{"formula": "CuGaOS", "sg": "No. 14", "case": "Li in an interstitial position", "xc": "a hydrogen-like model (on r2SCAN's band mass)", "remark": "a hydrogen-like estimate", "defect donor level below the conduction band edge [eV]": 0.03, "deepest defect level measured from the nearest band edge [eV]": 0.03}
{"formula": "MgB4 (magnesium tetraboride)", "sg": "No. 62", "case": "neutral missing B atom", "xc": "r2SCAN+rVV10 with the RPA's correction", "RPA-corrected vacancy formation energy of the most electronegative element [eV]": 3.12}
{"formula": "LaIn4", "sg": "Imma", "case": "(001) surface", "xc": "r2SCAN meta-GGA", "E_surf [J/m2]": 0.68}
{"formula": "claudetite II (arsenic(III) oxide)", "case": "(010) face", "xc": "the study of adsorption in HSE06 (starting from r2SCAN+U's structures)", "CO adsorption energy (HSE06) [eV]": 0.02}
{"formula": "AgP3Se6", "sg": "No. 5", "xc": "r2SCAN+D4", "E_f [eV/atom]": -0.08}
{"formula": "In2Sc3Se6", "sg": "No. 12", "xc": "r2SCAN+rVV10", "crystal density [g/cc]": 5.02, "formation energy ΔE_cp relative to the most competing phases [meV per atom]": 70, "cohesive energy [eV/atom]": 4.56, "D(E_F) [per eV per atom]": 0.30}
{"formula": "Bi4Cu3V2O14", "sg": "P-1", "measured": "volume = 13.40 Å³/atom (293 K, diffraction)", "xc": "r2SCAN+U", "atomic volume [Å³ per atom]": 13.5}
{"formula": "Ni7Si3", "sg": "No. 12", "xc": "r2SCAN meta-GGA", "atomic volume [Å³ per atom]": 10.6}